Relaxed structures from a DFT study of GaN (P63mc) with F on 1.39% of the N sites (6.1×10²⁰ cm⁻³); periodic array of neutral dopants, at the undoped r2SCAN lattice

They can include metastable forms, forms that only their symmetry keeps from distorting, and reference structures, such as a clean host or a free molecule. Many lattices were held, and may come from another functional.

A doped cell (1 F, 72 Ga and 71 N atoms), relaxed in r2SCAN on the undoped crystal's lattice:
144
Lattice="0 11.0292 0 -9.5516 5.5146 0 0 0 15.5533" pbc="T T T"
Ga -3.176 1.84 0.029
Ga -4.771 4.597 0.002
Ga -6.373 7.341 0.021
Ga -3.182 7.361 0.007
Ga -7.972 10.111 0.021
Ga -4.781 10.107 0.009
Ga -1.587 10.116 0.029
Ga -9.548 12.871 0.002
Ga -6.36 12.865 0.007
F -8.774 7.802 1.335
N -7.964 4.6 1.938
N -1.59 4.589 1.938
N -4.763 4.594 1.955
N -6.35 7.323 1.985
N -3.172 7.359 1.958
N -7.976 10.14 1.985
N -4.785 10.105 1.96
N -1.593 10.139 1.97
N -9.546 12.879 1.955
N -6.356 12.875 1.958
N -3.16 12.852 1.97
Ga -1.431 1.012 2.644
Ga -6.357 3.681 2.588
Ga -3.179 3.655 2.594
Ga -0.033 3.694 2.642
Ga -7.961 6.397 2.642
Ga -4.754 6.431 2.602
Ga -1.583 6.441 2.588
Ga -6.379 9.185 2.594
Ga -3.175 9.211 2.596
Ga -0.016 9.206 2.594
Ga -4.754 11.945 2.596
Ga -7.951 11.969 2.602
N -6.373 3.68 4.542
N -3.186 3.672 4.549
N -1.591 6.427 4.542
N -3.188 9.185 4.55
N -0.005 9.192 4.549
N -4.783 11.948 4.55
N -7.959 6.436 4.58
N -4.772 6.43 4.554
N -9.55 9.19 4.58
N -6.369 9.19 4.55
N -1.622 11.931 4.626
N -7.961 11.954 4.554
Ga -0.023 1.825 5.199
Ga -4.777 4.593 5.183
Ga -1.604 4.596 5.197
Ga -6.358 7.357 5.193
Ga -3.182 7.351 5.183
Ga -0.003 7.353 5.183
Ga -7.951 10.116 5.193
Ga -4.775 10.111 5.182
Ga -1.603 10.102 5.202
Ga -6.369 12.87 5.183
Ga -3.197 12.862 5.202
Ga -7.966 15.614 5.197
N -4.779 4.594 7.135
N -1.596 4.596 7.146
N -6.366 7.352 7.144
N -3.184 7.351 7.136
N -0.002 7.351 7.135
N -7.959 10.112 7.144
N -4.776 10.11 7.137
N -6.369 12.868 7.136
N -7.962 15.621 7.146
N 0 1.838 7.156
N -1.596 10.1 7.157
N -3.195 12.869 7.157
Ga -3.191 3.676 7.778
Ga -0.001 3.677 7.778
Ga -7.959 6.433 7.778
Ga -4.773 6.43 7.772
Ga -1.594 6.437 7.774
Ga -6.365 9.193 7.773
Ga -3.19 9.187 7.78
Ga -0.004 9.185 7.778
Ga -4.783 11.945 7.78
Ga -1.598 11.945 7.773
Ga -7.961 11.952 7.772
Ga -6.366 14.703 7.774
N -3.19 3.677 9.728
N 0 3.681 9.734
N -7.956 6.431 9.734
N -4.771 6.431 9.725
N -1.593 6.44 9.726
N -6.364 9.193 9.723
N -3.19 9.189 9.733
N -0.002 9.185 9.728
N -4.781 11.944 9.733
N -1.595 11.947 9.733
N -7.959 11.954 9.725
N -6.363 14.701 9.726
Ga -0.001 1.837 10.358
Ga -4.778 4.597 10.368
Ga -1.602 4.603 10.352
Ga 0 7.35 10.368
Ga -6.358 7.358 10.353
Ga -3.185 7.354 10.37
Ga -7.95 10.117 10.353
Ga -4.777 10.109 10.376
Ga -1.595 10.104 10.358
Ga -6.367 12.866 10.37
Ga -3.191 12.868 10.358
Ga -7.959 15.612 10.352
N -4.777 4.599 12.322
N -1.611 4.61 12.298
N -9.548 7.355 12.326
N -6.348 7.362 12.301
N -3.183 7.357 12.324
N -7.942 10.123 12.301
N -4.777 10.109 12.332
N -1.594 10.101 12.312
N -9.549 12.864 12.322
N -6.364 12.866 12.324
N -3.192 12.87 12.312
N -7.957 15.601 12.298
Ga -0.002 3.722 12.886
Ga -7.921 6.409 12.886
Ga -1.613 11.936 12.917
Ga -3.187 3.676 12.957
Ga -4.77 6.436 12.966
Ga -1.594 6.441 12.96
Ga -6.37 9.19 12.97
Ga -3.185 9.191 12.969
Ga -0.002 9.189 12.957
Ga -4.776 11.947 12.969
Ga -7.955 11.952 12.966
Ga -6.363 14.7 12.96
N -0.011 3.73 14.826
N -7.918 6.398 14.826
N -6.362 3.672 14.913
N -3.183 3.671 14.91
N -4.773 6.438 14.919
N -1.592 6.441 14.913
N -6.382 9.183 14.929
N -3.18 9.201 14.922
N -0.004 9.195 14.91
N -7.955 11.949 14.919
N -4.765 11.947 14.922
N -1.596 11.946 14.891
Ga -9.525 7.368 15.178
Ga -1.597 4.6 15.535
Ga -7.958 15.618 15.535

A doped cell (1 F, 72 Ga and 71 N atoms), relaxed in r2SCAN on the undoped crystal's lattice:
144
Lattice="0 11.0292 0 -9.5516 5.5146 0 0 0 15.5533" pbc="T T T"
Ga -3.153 1.824 0.007
Ga -1.564 4.576 0.007
Ga -9.374 7.25 0.147
N -4.774 4.594 1.947
N -6.33 7.359 1.92
N -3.211 7.373 1.941
N -6.399 12.881 1.941
N -7.946 15.589 1.92
N -1.642 4.69 1.96
N -0.019 7.372 1.955
N -7.963 10.135 1.962
N -4.802 10.117 1.955
N -1.616 10.101 1.962
N -3.291 12.863 1.96
Ga -8.05 6.486 2.341
F -0.748 2.27 2.482
Ga -6.368 3.69 2.585
Ga -3.191 3.68 2.601
Ga -4.788 6.427 2.585
Ga -1.633 6.509 2.602
Ga -6.383 9.173 2.589
Ga -3.231 9.176 2.596
Ga -4.862 11.947 2.602
Ga -7.97 11.997 2.596
Ga -9.544 14.728 2.589
Ga -0.036 4.005 2.72
Ga -1.895 11.815 2.72
N -8.02 6.469 4.412
N -6.385 3.694 4.539
N -4.8 6.44 4.539
N -6.388 9.204 4.542
N -3.209 9.196 4.549
N -0.021 9.202 4.542
N -7.977 11.968 4.549
N -3.193 3.681 4.555
N -0.01 3.747 4.612
N -1.617 6.458 4.557
N -1.658 11.921 4.612
N -4.809 11.958 4.557
Ga -0.029 1.855 5.137
Ga -7.984 4.643 5.132
Ga -6.421 7.35 5.132
Ga -4.794 4.606 5.182
Ga -1.63 4.629 5.227
Ga -3.217 7.362 5.196
Ga -0.016 7.368 5.194
Ga -7.949 10.141 5.224
Ga -4.797 10.116 5.194
Ga -1.613 10.086 5.224
Ga -6.392 12.892 5.196
Ga -3.232 12.884 5.227
N -0.015 1.847 7.106
N -7.971 4.611 7.103
N -4.782 4.599 7.134
N -6.387 7.355 7.103
N -3.196 7.359 7.145
N -0.009 7.357 7.145
N -4.784 10.115 7.145
N -6.379 12.874 7.145
N -3.202 1.848 7.165
N -1.61 4.607 7.165
N -7.961 10.121 7.161
N -1.603 10.106 7.161
Ga -1.598 0.926 7.774
Ga -6.381 3.69 7.764
Ga -3.198 3.684 7.803
Ga -0.009 3.679 7.774
Ga -7.975 6.443 7.76
Ga -4.794 6.438 7.764
Ga -1.602 6.445 7.795
Ga -6.373 9.186 7.774
Ga -3.196 9.194 7.795
Ga -7.968 11.957 7.795
Ga -4.791 11.951 7.795
Ga -9.55 14.713 7.774
N -1.585 0.918 9.727
N -6.361 3.673 9.717
N -3.176 3.672 9.749
N -7.955 6.431 9.714
N -4.769 6.43 9.717
N -1.586 6.428 9.744
N -9.547 9.186 9.727
N -6.363 9.19 9.725
N -3.178 9.189 9.742
N -7.955 11.944 9.742
N -4.768 11.946 9.744
N -9.548 14.702 9.725
Ga -3.17 1.831 10.387
Ga -4.771 4.593 10.366
Ga -1.579 4.587 10.387
Ga -9.545 7.349 10.368
Ga -3.179 7.348 10.372
Ga -6.358 7.35 10.353
Ga -7.958 10.1 10.376
Ga -4.772 10.105 10.375
Ga -1.583 10.113 10.376
Ga -9.545 12.867 10.375
Ga -6.361 12.866 10.372
Ga -7.952 15.617 10.353
N -3.154 1.825 12.342
N -4.756 4.584 12.318
N -1.566 4.577 12.342
N -9.527 7.338 12.316
N -3.162 7.346 12.322
N -6.336 7.351 12.295
N -7.954 10.093 12.332
N -4.761 10.101 12.324
N -1.575 10.114 12.332
N -9.536 12.859 12.324
N -6.351 12.852 12.322
N -7.942 15.598 12.295
Ga -7.922 6.412 12.913
Ga -1.551 0.92 13.003
Ga -3.165 3.666 12.972
Ga -4.755 6.424 12.95
Ga -1.573 6.421 12.963
Ga -9.532 9.155 13.003
Ga -6.354 9.181 12.955
Ga -3.166 9.186 12.961
Ga -7.946 11.935 12.961
Ga -4.755 11.938 12.963
Ga -9.536 14.698 12.955
Ga -6.349 14.693 12.95
N -7.851 6.371 14.819
N -3.159 3.662 14.929
N -4.732 6.418 14.898
N -1.567 6.417 14.914
N -6.353 9.185 14.909
N -3.163 9.188 14.917
N -7.947 11.932 14.917
N -4.749 11.935 14.914
N -9.539 14.695 14.909
N -6.332 14.675 14.898
N -1.521 0.931 14.972
N -9.526 9.123 14.972
Ga -4.756 4.584 15.546
Ga -6.324 7.338 15.522
Ga -3.159 7.344 15.541
Ga -7.953 10.09 15.55
Ga -4.763 10.101 15.55
Ga -1.571 10.115 15.55
Ga -9.538 12.861 15.55
Ga -6.348 12.85 15.541
Ga -7.924 15.594 15.522

A doped cell (1 F, 72 Ga and 71 N atoms), relaxed in r2SCAN on the undoped crystal's lattice:
144
Lattice="0 11.0292 0 -9.5516 5.5146 0 0 0 15.5533" pbc="T T T"
Ga -7.974 4.622 0.038
Ga -4.776 4.589 0.008
Ga -1.576 4.57 0.038
Ga -3.186 7.329 0.004
Ga -6.365 7.358 0.01
Ga -0.006 7.356 0.008
Ga -7.954 10.11 0.01
Ga -4.784 10.106 -0.001
Ga -6.39 12.877 0.004
F -0.585 1.5 1.433
N -6.29 7.374 1.948
N -1.63 10.054 1.943
N -7.902 10.167 1.948
N -3.251 12.862 1.943
N -1.483 4.501 1.988
N -4.749 4.588 1.959
N -7.987 4.737 1.988
N -3.147 7.298 1.954
N -4.754 10.123 1.953
N -9.545 12.895 1.959
N -6.397 12.927 1.954
Ga -6.391 3.748 2.593
Ga -3.144 3.67 2.597
Ga -4.753 6.418 2.597
Ga -1.541 6.378 2.593
Ga -3.201 9.124 2.59
Ga -6.342 9.206 2.589
Ga -7.962 11.976 2.597
Ga -4.842 11.967 2.59
Ga -9.537 14.744 2.597
Ga -7.999 6.691 2.663
Ga -9.349 9.029 2.663
Ga -1.851 11.799 2.664
N -1.588 0.921 4.549
N -6.361 3.687 4.546
N -1.579 6.434 4.546
N -3.176 9.19 4.545
N -4.773 11.955 4.545
N -3.172 3.68 4.552
N -7.929 6.433 4.625
N -4.762 6.438 4.552
N -9.537 9.217 4.625
N -6.357 9.197 4.55
N -7.949 11.958 4.552
N -9.542 14.714 4.552
Ga -3.191 1.854 5.201
Ga -7.947 4.601 5.196
Ga -4.769 4.601 5.182
Ga -1.58 4.604 5.196
Ga -3.169 7.348 5.183
Ga -9.527 7.367 5.197
Ga -6.344 7.362 5.21
Ga -7.94 10.126 5.21
Ga -4.768 10.115 5.181
Ga -1.582 10.096 5.201
Ga -9.543 12.871 5.182
Ga -6.364 12.882 5.183
N -3.183 1.84 7.145
N -4.774 4.598 7.136
N -3.178 7.352 7.136
N -4.77 10.114 7.134
N -1.59 10.11 7.145
N -9.549 12.868 7.136
N -6.365 12.873 7.136
N -0.004 1.836 7.154
N -1.594 4.601 7.152
N -6.355 7.36 7.161
N -7.947 10.118 7.161
N -7.956 15.62 7.152
Ga -1.592 0.919 7.784
Ga -6.362 3.678 7.778
Ga -3.184 3.684 7.775
Ga -7.955 6.434 7.773
Ga -4.766 6.432 7.78
Ga -1.587 6.438 7.778
Ga -9.549 9.195 7.773
Ga -6.357 9.197 7.785
Ga -3.186 9.187 7.772
Ga -4.78 11.948 7.772
Ga -7.956 11.958 7.78
Ga -9.545 14.702 7.775
N -3.191 3.68 9.725
N -0.003 3.677 9.733
N -7.961 6.431 9.733
N -4.774 6.427 9.732
N -1.593 6.436 9.731
N -6.366 9.192 9.734
N -3.194 9.182 9.722
N -0.001 9.183 9.725
N -4.788 11.944 9.722
N -1.601 11.943 9.738
N -7.964 11.953 9.732
N -6.367 14.703 9.731
Ga -1.597 10.091 10.347
Ga -3.203 12.872 10.347
Ga -0.002 1.837 10.358
Ga -4.781 4.592 10.374
Ga -1.6 4.597 10.358
Ga -3.186 7.347 10.371
Ga -6.364 7.352 10.357
Ga -0.005 7.35 10.374
Ga -7.958 10.114 10.357
Ga -4.777 10.11 10.367
Ga -6.374 12.868 10.371
Ga -7.962 15.617 10.358
N -0.013 1.831 12.326
N -4.785 4.589 12.328
N -1.607 4.596 12.311
N -3.189 7.34 12.324
N -0.011 7.348 12.328
N -6.363 7.353 12.309
N -7.957 10.114 12.309
N -4.78 10.108 12.32
N -1.604 10.073 12.291
N -6.382 12.869 12.324
N -3.222 12.876 12.291
N -7.967 15.612 12.311
Ga -0.005 3.701 12.914
Ga -7.941 6.417 12.914
Ga -1.65 11.915 12.858
Ga -3.19 3.673 12.963
Ga -4.78 6.425 12.963
Ga -1.599 6.426 12.973
Ga -6.372 9.188 12.956
Ga -3.197 9.175 12.958
Ga -0.006 9.187 12.963
Ga -7.969 11.949 12.963
Ga -4.796 11.945 12.958
Ga -6.378 14.704 12.973
N -1.676 11.9 14.784
N -6.386 3.69 14.928
N -3.178 3.668 14.921
N -7.954 6.435 14.88
N -4.784 6.423 14.911
N -1.59 6.411 14.928
N -9.548 9.196 14.88
N -6.374 9.188 14.905
N -3.2 9.168 14.911
N -0.004 9.2 14.921
N -7.973 11.947 14.911
N -4.804 11.946 14.911
Ga -0.054 1.807 15.177
Ga -1.614 10.099 15.534
Ga -3.205 12.854 15.534

A doped cell (1 F, 72 Ga and 71 N atoms), relaxed in r2SCAN on the undoped crystal's lattice:
144
Lattice="0 11.0292 0 -9.5516 5.5146 0 0 0 15.5533" pbc="T T T"
Ga -3.165 1.832 0.002
Ga -7.964 4.615 0.002
Ga -4.771 4.593 0.005
Ga -1.577 4.582 0.002
Ga -6.386 7.346 0.002
Ga -3.184 7.353 0.011
Ga 0 7.359 0.005
Ga -7.975 10.097 0.002
Ga -4.781 10.107 0.005
Ga -1.588 10.13 0.002
Ga -6.368 12.867 0.011
F 0 1.838 1.254
N -3.135 1.824 1.961
N -7.972 4.645 1.961
N -4.767 4.591 1.958
N -1.555 4.56 1.961
N -6.417 7.338 1.961
N -3.184 7.353 1.962
N 0 7.363 1.958
N -7.997 10.075 1.961
N -4.784 10.105 1.958
N -1.58 10.16 1.961
N -6.368 12.867 1.962
Ga -6.379 3.692 2.59
Ga -3.168 3.667 2.597
Ga -4.795 6.436 2.59
Ga -1.584 6.416 2.59
Ga -6.384 9.182 2.597
Ga -3.172 9.206 2.59
Ga 0 9.21 2.597
Ga -7.967 11.931 2.59
Ga -4.757 11.951 2.59
Ga -1.516 0.963 2.7
Ga 0 3.588 2.7
Ga -8.036 6.478 2.7
N -4.777 6.437 4.544
N -1.594 6.431 4.544
N -3.18 9.191 4.544
N -7.958 11.945 4.544
N -4.774 11.951 4.544
N -6.371 14.705 4.544
N -3.184 3.676 4.554
N -6.368 9.191 4.554
N 0 9.191 4.554
N 0 3.702 4.651
N -7.937 6.421 4.651
N -1.614 11.935 4.651
Ga 0 1.838 5.217
Ga -4.781 4.598 5.177
Ga -1.606 4.607 5.217
Ga 0 7.347 5.177
Ga -6.351 7.359 5.217
Ga -3.184 7.353 5.173
Ga -7.946 10.121 5.217
Ga -4.771 10.113 5.177
Ga -1.595 10.093 5.217
Ga -6.368 12.867 5.173
Ga -3.2 12.874 5.217
Ga -7.957 15.607 5.217
N -4.78 4.598 7.131
N 0 7.348 7.131
N -3.184 7.353 7.129
N -4.772 10.112 7.131
N -6.368 12.867 7.129
N 0 1.838 7.175
N -1.601 4.602 7.165
N -6.358 7.357 7.165
N -7.951 10.116 7.165
N -1.593 10.099 7.165
N -3.194 12.872 7.165
N -7.959 15.614 7.165
Ga -3.195 3.683 7.781
Ga 0 3.681 7.781
Ga -7.955 6.431 7.781
Ga -4.766 6.43 7.776
Ga -1.593 6.444 7.776
Ga -6.357 9.197 7.781
Ga -3.192 9.185 7.776
Ga 0 9.178 7.781
Ga -4.785 11.945 7.776
Ga -1.596 11.946 7.781
Ga -7.958 11.958 7.776
Ga -6.36 14.699 7.776
N -6.357 3.67 9.727
N -3.194 3.682 9.727
N 0 3.684 9.741
N -7.953 6.43 9.741
N -4.765 6.428 9.727
N -1.592 6.446 9.727
N -6.358 9.197 9.727
N -3.194 9.185 9.727
N 0 9.179 9.727
N -4.786 11.943 9.727
N -1.598 11.945 9.741
N -7.959 11.96 9.727
Ga -1.606 4.607 10.345
Ga -6.35 7.359 10.345
Ga -7.945 10.122 10.345
Ga -1.595 10.092 10.345
Ga -3.201 12.874 10.345
Ga -7.957 15.607 10.345
Ga 0 1.838 10.354
Ga -4.779 4.597 10.376
Ga 0 7.349 10.376
Ga -3.184 7.353 10.375
Ga -4.772 10.112 10.376
Ga -6.368 12.867 10.375
N 0 1.838 12.33
N -4.781 4.599 12.33
N -1.618 4.615 12.29
N 0 7.347 12.33
N -6.338 7.366 12.29
N -3.184 7.353 12.329
N -7.933 10.13 12.29
N -4.771 10.113 12.33
N -1.596 10.078 12.29
N -6.368 12.867 12.329
N -3.214 12.88 12.29
N -7.956 15.592 12.29
Ga 0 3.744 12.854
Ga -7.902 6.4 12.854
Ga -1.65 11.915 12.854
Ga -3.187 3.678 12.958
Ga -4.77 6.435 12.971
Ga -1.596 6.438 12.971
Ga -6.365 9.193 12.958
Ga -3.186 9.185 12.971
Ga 0 9.188 12.958
Ga -4.782 11.95 12.971
Ga -7.956 11.953 12.971
Ga -6.366 14.7 12.971
N 0 3.734 14.795
N -7.91 6.405 14.795
N -1.642 11.92 14.795
N -6.371 3.678 14.925
N -3.176 3.672 14.914
N -4.779 6.436 14.925
N -1.592 6.43 14.925
N -6.376 9.186 14.914
N -3.18 9.193 14.925
N 0 9.2 14.914
N -7.959 11.945 14.925
N -4.773 11.951 14.925
Ga 0 1.838 14.971
